Computed values

compound; space group; case; functional; remark; result; measured
Ba3LaO4; C2/m; (001) biaxial strain, ε = -1.5%; r2SCAN; without LO-TO splitting; maximum zone-center phonon frequency (no LO-TO splitting) 372 1/cm; -
Sn4Ge2SeTe5; P3m1; -; r2SCAN; -; "stiffness matrix element C33 30.48 GPa; stiffness matrix element C44 22.78 GPa; Poisson's ratio from the Hill-averaged bulk and shear moduli 0.233; longitudinal sound velocity vl (polycrystalline) 3.053 km/s; polycrystalline shear wave velocity 1.801 km/s; θD^el 190.3 K"; -
CaMnSi2O6; R-3; -3% uniaxial strain along [11-20]; PBEsol+U; -; computed Eg 2.09 eV; -
CaMg3C4N8; R-3m; -; PBEsol; -; mean atomic volume 11.6 Å^3/atom; -
Rb4Li2BiSb; Amm2; +3% uniaxial deformation along [001], cell otherwise fixed; r2SCAN; -; computed Eg 0.88 eV; -
SrNbO3; R-3c; -; r2SCAN; -; "ρ 5.793 g/cc; average nearest-neighbor distance ⟨dNN⟩ 2.152 Å; a-axis length 5.711 Å; cell parameter along the c axis 13.91 Å; shortest Nb nearest-neighbor distance 2.025 Å"; -
BaAuO2; C2/m; -; PBEsol; -; "Hill-averaged shear modulus GH 26.00 GPa; E_VRH 70.64 GPa; Poisson's ratio from the Hill-averaged bulk and shear moduli 0.358; longitudinal sound velocity vl (polycrystalline) 3.690 km/s; polycrystalline shear wave velocity 1.734 km/s"; -
Pb5ZnSe2Te4; P3m1; -; HSE06; -; mean atomic volume 40.6 Å^3/atom; -
Ba2Mg2SeS3; Pmm2; -; PBEsol; -; "longitudinal sound velocity vl (polycrystalline) 4.575 km/s; polycrystalline shear wave velocity 2.517 km/s; θD^el 284.0 K"; -
InGa5P3Sb3; P3m1; at 3 GPa; PBEsol; -; mean atomic volume 23.9 Å^3/atom; -
CoNiCuGa2; P3m1; -; PET-OMat-S (machine-learned potential); -; mean atomic volume 13.5 Å^3/atom; -
Cu2ZnGeTe4; I-42m; -; HSE06; -; mean atomic volume 27.5 Å^3/atom; -
NaCd2InSe4; I-42m; -; LDA; -; harmonic mean of the directional hole effective masses 0.262 m_0; -
AlGa2AsO7; Cm; lattice fixed to that of AlGa2PO7; HSE06; -; computed Eg 5.40 eV; -
α-CdSO4; -; at 2 GPa; PBEsol; -; "Hill-averaged shear modulus GH 29.24 GPa; E_VRH 78.09 GPa; Poisson's ratio from the Hill-averaged bulk and shear moduli 0.335; longitudinal sound velocity vl (polycrystalline) 4.937 km/s; polycrystalline shear wave velocity 2.457 km/s"; -
FeRu3Pt4; I4/mmm; -; PBEsol; "not the ground state; doubtful"; net magnetic moment μ 0.49 μ_B/atom; -
Ti2RhPtGa2; P-6m2; -; SevenNet-l3i5 (machine-learned potential); -; "Hill-averaged shear modulus GH 23.65 GPa; E_VRH 67.82 GPa; stiffness matrix element C11 237.4 GPa; stiffness matrix element C12 192.7 GPa; stiffness matrix element C13 124.8 GPa; stiffness matrix element C33 207.0 GPa"; -
MgRuGa; I4mm; -; rMGGAC; -; computed Eg 0.00 eV; -
Sc2GaP; Cmcm; -; BEEF-vdW; -; near-Fermi-level density of states (DOS, window half-width ≈ 0.2 eV) 0.529 states/eV per atom; -
BaSrSc2S6; Cm; -; HSE06; -; computed Eg 3.00 eV; -
CrSi2; P4/mmm; -; PBEsol; not the ground state; formation energy from the elements -0.21 eV per atom; CrSi2 (C40, P6222): formation enthalpy -100.4 kJ/mol (298 K)
SbOCl2Br; C2/m; -; HSE06+D3(BJ); -; lowest optical phonon frequency at Γ (imaginary shown as negative) 39.16 1/cm; -
CoPS; P213; -; r2SCAN; -; highest zone-center phonon frequency of the computed cell 485.8 1/cm; -
YLaO3; R32; -; PET-OMat-S (machine-learned potential); -; mean atomic volume 16.2 Å^3/atom; -
Y2LuF3Br6; C2/m; -; SCAN+rVV10; -; harmonic mean of the directional hole effective masses 1.743 m_0; -
Pd3Cu2In; P-6m2; -; r2SCAN+SOC; -; computed Eg 0.00 eV; -
Ni3Cu2; R-3m; at 8 GPa; r2SCAN; -; lowest optical phonon frequency at Γ (imaginary shown as negative) 83.12 1/cm; -
InB3P2Sb2; P3m1; -; HSE06; -; near-Fermi-level density of states (DOS, window half-width ≈ 0.2 eV) 0.069 states/eV per atom; -
NiAs-type IrSn; -; -; PET-OMAD-S (machine-learned potential); -; mean atomic volume 19.2 Å^3/atom; volume 19.05 Å³/atom (diffraction)
Au2GeS3; Cc; -; HLE16; -; computed Eg (direct) 0.551 eV; -
Ba10SrLa; I4/mmm; -; PBEsol; -; near-Fermi-level density of states (DOS, window half-width ≈ 0.4 eV) 1.483 states/eV per atom; -
YNi2Al; P63/mmc; lattice fixed to that of ScNi2Al; HSE06; -; near-Fermi-level density of states (DOS, window half-width ≈ 0.2 eV) 0.425 states/eV per atom; -